First-principles data

Task: estimate the r2SCAN meta-GGA result for monoclinic KSmPdO$_{3}$ (100) (C2/m) (6.3 Å film) (remark: doubtful: the cell isn't fully relaxed).
Answer: CBM depth below vacuum 2.80 eV

Q: What does PET-OMAD-S (machine-learned potential) give for a neutral Sc vacancy (V$_\text{Sc}$) (next to 8 Au) in orthorhombic Sc$_{4}$PtAu$_{3}$ (Pmmm) (32-atom cell, from the pure elements)?
A: The ΔE$_{f}$ is 1.92 eV.

Task: estimate the r2SCAN meta-GGA result for rhombohedral V$_{2}$O$_{3}$.
Answer: density of electronic states g(E) within roughly 0.4 eV on either side of the Fermi level 0.479 states/eV per atom, degree of spin polarisation around E$_{F}$ 99.17 % and largest on-site spin moment 1.660 Bohr magnetons
Measurements on V2O3 (R-3c) find an ordered moment of 1.2 μB (for V).

Q: What does HSE06 hybrid DFT give for tetragonal CoNi$_{2}$Ga$_{3}$ (P4/mmm) (remark: doubtful: it includes the strain energy of another functional's geometry)?
A: The E$_{form}$ is -0.31 eV per atom.

Q: What does r2SCAN meta-GGA give for trigonal YSc$_{3}$In$_{2}$N$_{6}$ (P3m1)?
A: The cell length a is 3.276 angstrom and the lattice constant c is 15.92 angstrom.

Task: estimate the DFT (PBEsol) result for tetragonal Co$_{8}$Ni (I4/mmm).
Answer: cell length a 7.346 angstrom and lattice constant c 3.473 angstrom

Task: estimate the DSH result for CdI2-type HfS$_{2}$.
Answer: computed largest gap near E$_{F}$ 2.120 eV and computed E$_{LUMO}$ − E$_{HOMO}$ 2.120 eV
When it is measured, the band gap is 1.96 eV (1T octahedral layered).

Task: estimate the rev-vdW-DF2 result for tetragonal IrRh$_{2}$Zn (100) (I$\bar{4}$m2) (3.8 Å film).
Answer: density of electronic states g(E) within roughly 0.2 eV on either side of the Fermi level 1.178 states/eV per atom

Task: estimate the r2SCAN+SOC result for a Cd substitutional on Mg (Cd$_\text{Mg}$) in tetragonal MgLa$_{2}$CBi (P4/mmm) (1 in 6) (remark: doubtful: it includes the strain energy of another functional's geometry).
Answer: substitution energy E$_{sub}$ 0.35 eV

Task: estimate the r2SCAN meta-GGA result for a Lu substitutional on Mo (Lu$_\text{Mo}$) in A15 Mo$_{3}$Sn (Pm$\bar{3}$n) (1 in 24).
Answer: cell length a 5.117 angstrom, doped-site bond distance d$_{avg}$, averaged over the 14 nearest neighbours 3.007 angstrom and volumetric strain based on volume per atom 1.367 %

Task: estimate the PET-OMAD-S (machine-learned potential) result for Hg2Mg3ZnSSe5 (Cm).
Answer: transverse acoustic velocity v$_{T}$ in polycrystalline form 1.675 km s⁻¹ and Debye temperature Θ$_{D}$ from the average sound velocity 190.4 K

Q: What does PET-OMat-S (machine-learned potential) give for Ni3Sn2Sb (Cmcm)?
A: The volume is 17.4 A^3/atom.

Task: estimate the HSE06 hybrid DFT result for a Si substitutional on Ge (Si$_\text{Ge}$) (next to 1 Ni, 3 Ru and 5 Ti) in orthorhombic Ti$_{2}$RuNiGe$_{2}$ (Pmn2$_{1}$) (1 in 8).
Answer: density of electronic states g(E) within roughly 0.4 eV on either side of the Fermi level 0.471 states/eV per atom

Q: What does SevenNet-0+D3(BJ) (machine-learned potential) give for BaAl2O4 (C2) (remark: doubtful: the cell is unstable against strain in DFT)?
A: The polycrystalline shear modulus in the Voigt-Reuss-Hill approximation is 23.07 GPa, the E$_{Hill}$ is 63.58 GPa, the polycrystalline Poisson's ratio ν (Hill average) is 0.378, the longitudinal sound velocity v$_{l}$ (polycrystalline) is 5.408 km s⁻¹, the transverse acoustic velocity v$_{T}$ in polycrystalline form is 2.397 km s⁻¹ and the Debye temperature Θ$_{D}$ from the average sound velocity is 326.0 K.
Experiment gives BaAl2O4 (P63) a Debye temperature of 428 K (polycrystal, calorimetric, relaxation calorimetry).

Task: estimate the r2SCAN meta-GGA result for orthorhombic La$_{2}$RhSn$_{4}$ (010) (Amm2) (11.5 Å film).
Answer: average nearest-neighbor distance 2.853 angstrom, separation of the film's two opposite outermost atomic planes 9.915 angstrom and minimum atomic pair distance r$_{min}$ 2.556 angstrom

Q: What does PET-MAD-S 1.6 (machine-learned potential) give for orthorhombic SnPb$_{2}$Mg$_{2}$Se$_{2}$Te$_{3}$ (Imm2) (remark: doubtful: the cell and its end members may not have kept one structure)?
A: The mixing energy relative to Pb$_{3}$Mg$_{2}$Se$_{2}$Te$_{3}$ and Sn$_{3}$Mg$_{2}$Se$_{2}$Te$_{3}$ in the Immm structure is 2.249 meV atom⁻¹.